When ordered ZrW0.5Mo0.5N2 (Cm, No. 8) (-0.5% biaxial strain in the (001) plane) is calculated with DFT (r2SCAN), the calculated energy band gap is 0.00 eV.
We ran BLYP on lead tellurite (P21/m, No. 11) and found that its calculated energy band gap is 2.37 eV.
When ScInGa2O6 (R3, No. 146) (+2.25% biaxial strain in the (0001) plane) is calculated with GW (G₀W₀@PBE), the calculated energy band gap is 3.88 eV.
We ran WC on Ruddlesden-Popper strontium orthostannate (I4/mmm, No. 139) (+2.4% biaxial strain in the (100) plane) and found that its calculated energy band gap is 2.53 eV. As measured, unstrained Sr2SnO4 (Cmce) has an optical gap of 4.6 eV (roughly, at an unstated temperature, by optical absorption).